DFT results

We ran r2SCAN meta-GGA on rhombohedral HfZr₃N₄ (R3̄m) and found that its average volume per atom is 11.9 A^3/atom.
When ZnTe (F-43m) is calculated with r2SCANh, the ε(0) is 10.1. Experimentally, it has a static permittivity of 9.7 (zincblende, 300 K).
We ran Boltzmann equation in r2SCAN+rVV10, with Zn's mass set to 24.3 on trigonal SrZn₂P₂ (P3̄m1) (temperature: 300, mass of: Zn, mass: 24.3) and found that its Tr(κ_ph)/3 at T = 300 K from the phonon Boltzmann equation at the r2SCAN level, with one atomic species assigned a different mass is 8.58 W/(m K), its phonon thermal conductivity κ_ph in the highest-κ direction at 300 K, from the Boltzmann equation with r2SCAN and a modified mass for one element is 9.48 W/(m K), its lattice thermal conductivity along the least conductive direction at 300 K (BTE, r2SCAN, one element's atomic mass modified) is 6.76 W/(m K), its ratio of maximum to minimum directional lattice thermal conductivity at 300 K from the Boltzmann transport equation with r2SCAN and an altered atomic mass for one element is 1.40, its isotopically pure average lattice thermal conductivity at 300 K (r2SCAN, BTE, one element's mass changed) is 8.67 W/(m K) and its average phonon linewidth-to-frequency ratio at 300 K from the r2SCAN Boltzmann transport equation with the mass of one element modified is 1.47 %.
When orthorhombic ZrSn₂ (Fddd) is calculated with r2SCAN+rVV10, the elastic shear modulus is 64 GPa and the Young modulus is 157 GPa.
When the (11-20) surface of Gd3WO6(BO3) (P63) is calculated with r2SCAN meta-GGA, the ionization energy is 5.44 eV.
We ran r2SCAN meta-GGA on monoclinic TiO and found that its bulk modulus B is 207 GPa.
We ran r2SCAN+rVV10 on a (201̄)-oriented surface of monoclinic Pd₃Te₄ (C2/m) and found that its WF is 4.89 eV.
When orthorhombic YCu₃ (Cmcm) is calculated with r2SCAN meta-GGA, the elastic shear modulus is 34 GPa and the Young modulus is 92 GPa.
We ran DFT (PBEsol) on monoclinic Cd₃Te₂Se (Cc) (temperature: 300) and found that its PBEsol phonon thermal conductivity in the c direction at 300 K from the Boltzmann transport equation is 4.21 W/(m K).
When tetragonal Sr₂InTaO₆ (I4/m) is calculated with MPB, on r2SCAN with the gap of HSE06, the lower wavelength bound of a waveguide's anomalous-dispersion regime is 583 nm.
We ran r2SCAN meta-GGA on tetragonal AgHg₂BS₄ (I4̄) and found that its magnetic moment per atom is 0.00 μB per atom.
When SrIn2Bi2 (P63/mmc) is calculated with r2SCAN+rVV10, the magnetic moment per atom is 0.00 μB per atom.
When orthorhombic NbCoB₂ (Pnma) is calculated with r2SCAN, for the best-conducting or the mean polarisation (remark: above a zero of ε1 at 0.54 eV that is too damped to count), the lowest plasmon energy (best-conducting or mean polarization) is 23.08 eV.
When orthorhombic HfZr₂N₄ (Cmcm) is calculated with r2SCAN with independent particles and HSE06's gap, the IPA optical dielectric constant is 9.91, the photovoltaic efficiency limit for an absorber thickness of 500 nm is 13.1 % and the α at λ = 589 nm is 19.41 per μm.
When AgBSe2 (I-42d) is calculated with r2SCANh (remark: without LO-TO splitting), the highest-frequency Γ mode without LO–TO splitting is 592 cm^-1.
When monoclinic SiSeS (P2₁/c) is calculated with r2SCAN+D4, the bulk modulus B is 16 GPa.
When the (010) surface of Sr2Si5N8 (Cc) is calculated with r2SCAN+rVV10, the surface energy γ is 1.96 J m-2.
We ran r2SCAN meta-GGA on monoclinic Pb₃CdNb₂O₉ (Cm) and found that its density is 8.02 g/cm3, its energy above the lowest-energy combination of other phases is 22 meV per atom and its cohesive energy is 5.25 eV/atom.
We ran r2SCAN+rVV10 on orthorhombic Cs₂LiNbSe₄ (Fddd) and found that its density is 4.10 g/cm3, its energy above the lowest-energy combination of other phases is -11 meV per atom and its cohesive energy is 3.94 eV/atom.
When rhombohedral BaZr(BO₃)₂ (R3̄c) is calculated with HSE06 hybrid DFT, the average volume per atom is 13.2 A^3/atom. Experiment gives BaZr(BO3)2 (R3c) a volume of 13.07 Å³/atom (diffraction).
When a (101)-oriented surface of tetragonal Sc₂GeSe (I4₁/amd) is calculated with r2SCAN meta-GGA, the surface energy γ is 0.95 J m-2.
We ran HSE06 hybrid DFT on tetragonal Zn₂HfO₄ (P4₁22) and found that its average volume per atom is 11.8 A^3/atom.
We ran r2SCAN meta-GGA on V2P (Pnma) and found that its ΔH_f is -0.87 eV/atom.
We ran HSE06 hybrid DFT on rhombohedral HgGa₄Sb₄Te (R3m) (temperature: 300) (remark: k-mesh untested) and found that its κ_L along the highest-κ_L direction (BTE, HSE06, 300 K) is 5.92 W/(m K), its directionally averaged lattice thermal conductivity κ_L of the isotopically pure crystal at 300 K from the HSE06 phonon BTE is 4.64 W/(m K), its κ_L along a at 300 K (HSE06, BTE) is 5.92 W/(m K), its lattice thermal conductivity along the b axis at 300 K from the Boltzmann transport equation with HSE06 is 5.92 W/(m K) and its c-axis κ_l at T = 300 K obtained by solving the BTE at the HSE06 level is 1.86 W/(m K).
We ran anisotropic Eliashberg theory in PBEsol on orthorhombic YRhGa (Pnma) and found that its critical temperature within the anisotropic Migdal–Eliashberg formalism is 1.3 K.
We ran an independent-particle absorption spectrum (r2SCAN+U, shifted to HSE06's gap) on monoclinic FeO (C2/c) (gap: HSE06, wavelength: 496, thickness: 200) and found that its calculated absorption onset offset E_onset − E_g is 1.16 eV, its real part of the complex refractive index at 496 nm is 2.31 and its birefringence (λ = 496 nm) is 0.087. Measurements on FeO (Fm-3m) find a refractive index of 2.38 (at 550 nm).
We ran r2SCAN+U on a (201)-oriented surface of monoclinic Ca₂Ni₃O₈ (C2/m) (spin-unpolarized) and found that its surface energy γ is 1.55 J m-2.
When hexagonal La₇Pt₃ (P6₃mc) is calculated with r2SCAN meta-GGA, the elastic shear modulus is 14 GPa and the Young modulus is 39 GPa.
We ran r2SCAN+U on Cu3CdO4 (Pm-3n) (remark: without scattering by spins) and found that its a-axis lattice thermal conductivity κ_lat at 300 K (r2SCAN+U, phonon BTE) is 8.17 W/(m K), its lattice contribution to the thermal conductivity along b at 300 K (Peierls–Boltzmann equation, r2SCAN with a Hubbard U correction) is 8.17 W/(m K), its r²SCAN+U Boltzmann transport lattice thermal conductivity κ_lat along [001] at 300 K is 8.17 W/(m K), its lattice thermal conductivity along the most conductive direction at 300 K (BTE, r2SCAN+U) is 8.17 W/(m K) and its average lattice thermal conductivity of the isotopically pure crystal at 300 K (BTE, r2SCAN+U) is 8.26 W/(m K).
When tetragonal NaMgSb (P4/nmm) (temperature: 300) is calculated with Boltzmann equation in the hybrid HSE06, the HSE06-BTE ⟨κ_l⟩ at 300 K is 2.25 W/(m K), the smallest eigenvalue of κ_lat (HSE06, phonon BTE, T = 300 K) is 1.51 W/(m K), the max/min LTC anisotropy at 300 K (DFT-HSE06 + BTE) is 1.73, the average phonon broadening relative to mode frequency at 300 K from the BTE with the HSE06 hybrid functional is 3.92 % and the off-diagonal fraction κ_OD/κ_L at 300 K from phonon Boltzmann transport at the HSE06 level is 4.23 %.
When tetragonal Ga₂SbSe₄ (P4/nnc) is calculated with r2SCAN meta-GGA, the r2SCAN electronic dielectric constant is 8.40.
When tetragonal Ag₂CdSnTe₄ (I4̄2m) is calculated with r2SCAN+rVV10, the ΔH_f is -0.22 eV/atom.